formula, space group, system, theory, remark, result, lab value
NbTe2Se, "Pm, monoclinic", -, r2SCAN+D3(BJ), -, formation energy per atom -0.49 eV per atom, -
hafnium titanium nitride (Hf5TiN6), "P-6m2, hexagonal", "Zr_Hf defect (site 3 of 3), sublattice concentration 1/20", HSE06, -, electronic density of states near the Fermi level (within about 0.4 eV) 0.190 states/eV per atom, -
MgHg3Se2Te2, "Cmm2, orthorhombic", "S_Se defect, sublattice concentration 1/8", r2SCAN, -, lattice parameter a 8.940 Å; unit-cell edge length b 8.963 Å; cell parameter along the c axis 6.284 Å; mean dopant–neighbour distance over the 4 closest atoms 2.585 Å; atomic volume change ΔΩ/Ω0 -0.804 %, -
BaCuAs, P213, "(001) surface, 13.2 Å film", HSE06, -, theoretical energy gap 1.32 eV, -
half-Heusler ErNiSb, F-43m, "(110) surface, 4.4 Å film", PBEsol, -, γ_surf 1.19 J/m², -
cobalt boride (Co2B), "I4/mmm, tetragonal", -, HSE06, -, volume 9.6 Å^3/atom, Co2B (I4/mcm): volume 8.85 Å³/atom (diffraction)
zinc cadmium mercury sulfide (Zn3CdHg2S6), "P1, triclinic", -, r2SCAN, -, average electron effective mass 0.15 m_0, -
PtV2Te6, C2/m, -, r2SCAN+D3(BJ), -, electronic density of states near the Fermi level (within about 0.2 eV) 0.621 states/eV per atom; spin polarization near the Fermi level 51.66 %; highest spin moment of any atom 1.838 μ_B, -
LaAt3, -, "Br substituting for At (2-fold site) in a sheet, 1 in 24", PBEsol, -, VBM depth below vacuum 5.39 eV, -
Mn3Al3SiGe2, "Fmm2, orthorhombic", -, PBEsol, doubtful, directionally averaged hole effective mass (harmonic mean) 1.004 m_0, -
MgAu4Zn2Al, R-3m, -, r2SCAN, -, formation energy per atom -0.36 eV per atom, -
Mo-Co-Ni compound Mo2CoNi, "I4/mmm, tetragonal", "(1 0 0) surface, 7.4 Å slab", PBEsol, -, electronic density of states near the Fermi level (within about 0.2 eV) 0.938 states/eV per atom; spin polarization near the Fermi level 0.31 %; highest spin moment of any atom 0.535 μ_B, -
Na2SO3, "P-3, trigonal", "F_O defect, sublattice concentration 1/18", PBEsol, -, total spin magnetic moment of the cell 1 μ_B; highest spin moment of any atom 0.190 μ_B, -
Fe3Si, P63/mmc, -, r2SCAN, -, magnetization M 1.79 μB/atom, Fe3Si (Fm-3m): saturation moment per atom 1.2 μB (saturation magnetization)
La5Ag4Sn, P4/mmm, "(110) surface, 10.5 Å film", HSE06, doubtful: it includes the strain energy of another functional's geometry, γ_surf 0.75 J/m², -
scandium cadmium nitride (Sc26CdN27), "Fm-3m, cubic", -, r2SCAN+rVV10, -, electronic density of states near the Fermi level (within about 0.4 eV) 0.133 states/eV per atom, -
baddeleyite TiO2, -, -, r2SCAN, -, lattice parameter a 4.809 Å; unit-cell edge length b 4.878 Å; cell parameter along the c axis 5.035 Å; mass per unit volume 4.558 g/cm³; mean distance to the closest neighbouring atom 1.919 Å; Ti–neighbour distance averaged over the 7 closest atoms 2.027 Å, density 4.72 g/cm³ (akaogiite)
uranium cobalt phosphide (UCoP2), "P4/nmm, tetragonal", "(1 0 0) surface, 7.3 Å slab", LDA, -, electronic density of states near the Fermi level (within about 0.2 eV) 1.774 states/eV per atom; spin polarization near the Fermi level 49.03 %; highest spin moment of any atom 1.142 μ_B, -
Sc2InN3, Pmmn, "(010) surface, 9.1 Å film", BEEF-vdW, doubtful: it includes the strain energy of another functional's geometry, γ_surf 1.00 J/m², -
cadmium mercury zinc telluride (CdHgZn3Te5), "Cm, monoclinic", "(0 1 0) surface, 8.8 Å slab", PET-OMAD-S (machine-learned potential), -, γ_surf 0.25 J/m², -
Sn2GeSi2, P-1, "In substituting for Ge, 1 in 6", TASK, -, theoretical energy gap between occupied and unoccupied states 0.000 eV, -
Ti3MnO8, Cm, -, r2SCAN+rVV10, -, magnetization M 0.25 μB/atom, -
Ru-Pt-Al compound Ru2PtAl3, "Cmmm, orthorhombic", "V_Ru[0] defect, periodic cell with 24 atoms", HISS+SOC, -, electronic density of states near the Fermi level (within about 0.4 eV) 0.190 states/eV per atom, -
PbSnSSe, "Pm, monoclinic", "Pb_Sn[0] defect (next to 3 Se), 32 atoms per supercell, pure elements as reference", HSE06, doubtful: it includes the strain energy of another functional's geometry, defect formation enthalpy ΔHf -0.16 eV, -